Simulation summary

Within DFT-LDA, ZrAu₂ (I4/mmm, no. 139) is found to have a density of states within about 0.2 eV of the Fermi level of 0.586 states/eV per atom and a mean Fermi velocity of 2.504 10⁵ m/s. TiSnS₃Se (P3m1, no. 156) (-1.5% biaxial strain parallel to (0001)) was studied in PBEsol0 (remark: doubtful: the step to a band edge, which was taken from another method's bands, may not hold here), where its calculated band gap equals 0.90 eV. Within DFT (r2SCAN), a sheet of ordered WS₀.₅Se₁.₅ (remark: doubtful) is found to have an ionization energy of 5.26 eV. Within DFT-LDA, r-BN is found to have a shear modulus (Hill average) of 102.7 GPa, a Young's modulus (Hill average) of 251.4 GPa, an elastic constant C11 of 944.4 GPa, an elastic constant C12 of 232.3 GPa and an elastic constant C13 of -3.03 GPa. Measurements on BN (cubic, F-43m) find a shear modulus of 405 GPa (polycrystal, 298 K, binderless sintered, grain size 2-12 um). Measurements on BN (hexagonal, P63/mmc) find a Young's modulus of 33.9 GPa (ceramic, 296 K, hot-pressed, anisotropic, perpendicular direction). Within DFT (PBE), Na₂Be₃S₄ (P6̄m2, no. 187) (+1.2% biaxial strain parallel to (0001)) is found to have a volume of 20.6 Å³/atom. Cs₃SbAsCl₉ (P3m1, no. 156) was studied in PET-OMat-S (machine-learned potential) (remark: without LO-TO splitting), where its top optical phonon equals 307 cm-1. HfC (P6₃mc, no. 186) was studied in MS2, where its volume equals 14.2 Å³/atom. Within DFT (PBEsol), InGaAsSb (Pmm2) (+3% biaxial strain in the (001) plane) is found to have an energy relative to the unstrained cell of 11.22 meV/atom and a mean in-plane stress, positive in tension of 2.051 GPa. Within PET-OMat-S (machine-learned potential), ordered Mg₀.₅Zn₀.₅Sn₂O₅ (Amm2, no. 38) (-2% biaxial strain parallel to (001)) is found to have an energy relative to the unstrained cell of 8.067 meV/atom and a mean in-plane stress, positive in tension of -5.033 GPa. Within DFT (r2SCAN), ordered Pb₄CdS₂.₅Te₂.₅ (Cm, no. 8) (+1% uniaxial strain parallel to [100]) is found to have a calculated band gap of 1.11 eV. Within SCAN, W4Mo (R-3m) is found to have a density of states within about 0.2 eV of the Fermi level of 0.442 states/eV per atom. Within DFT (PBE), AgNiAsCl (R3m, no. 160) (-0.8% biaxial strain parallel to (0001)) is found to have a volume of 18.5 Å³/atom. Within DFT-LDA, Be₁₂Ta (I4/mmm, no. 139) is found to have a density of states within about 0.4 eV of the Fermi level of 0.190 states/eV per atom. Li₂AgP (P6₃/mmc, no. 194) (under 1.5 GPa) was studied in DFT (r2SCAN), where its change in volume equals -2.432 %. Within DFT-LDA, ordered Ta₀.₅Nb₀.₅C (C2/m, no. 12) is found to have a density of states within about 0.2 eV of the Fermi level of 0.343 states/eV per atom. Within WC, CuNi₂O₄ (Fd3̄m, no. 227) (+1.6% biaxial strain parallel to (001)) (remark: doubtful) is found to have a density of states within about 0.4 eV of the Fermi level of 0.536 states/eV per atom and a spin polarisation near the Fermi level of 48.92 %. Within DFT (PBEsol), TiNiSi2 (P4/mmm) is found to have a lattice constant a of 3.773 Å, a lattice constant c of 3.495 Å, a density of 5.433 g/cm³, a mean distance to the nearest neighbour of 2.571 Å, a shortest distance from Ti to its first shell of neighbours of 2.571 Å and a longest distance from Ti to its first shell of neighbours of 2.668 Å. Within DFT-LDA, Cs₂FeS₂ (Ibam, no. 72) is found to have a largest spin moment on one atom of 2.959 μB. tetragonal perovskite BaTiO₃ was studied in DFT (r2SCAN) (remark: doubtful: it includes the strain energy of another functional's geometry), where its energy of formation equals -3.45 eV/atom. Experiment gives it a formation enthalpy of -1660 kJ/mol, or -3.441 eV/atom (298 K, Barin's thermochemical tables). BiIr₂NbS₈ (Pmn2₁, no. 31) (+2% biaxial strain parallel to (001)) was studied in PBE+D3(BJ), where its calculated band gap equals 0.00 eV. RuNbO4 (Cmmm) was studied in WC, where its energy of formation equals -1.96 eV/atom. Within DFT (PBE), AuCu3-type ScIn3 (Pm-3m) is found to have a density of states within about 0.2 eV of the Fermi level of 0.524 states/eV per atom, a Drude plasma energy (mean over directions) of 6.079 eV and a resistivity times mean free path, ρλ (mean over directions) of 10.74 10⁻¹⁶ Ω m². MnFeB₂ (P2₁/m, no. 11) (+1% biaxial strain parallel to (001)) was studied in DFT (PBEsol), where its lattice constant a equals 4.063 Å, its lattice constant b equals 2.979 Å, its lattice constant c equals 5.287 Å, its density equals 6.872 g/cm³, its mean distance to the nearest neighbour equals 1.968 Å and its shortest distance from B to its first shell of neighbours equals 1.806 Å. La₂TiCoO₆ (Fm3̄m, no. 225) was studied in DFT (PBEsol), where its lattice constant a equals 7.690 Å, its density equals 7.019 g/cm³ and its mean distance to the nearest neighbour equals 2.082 Å.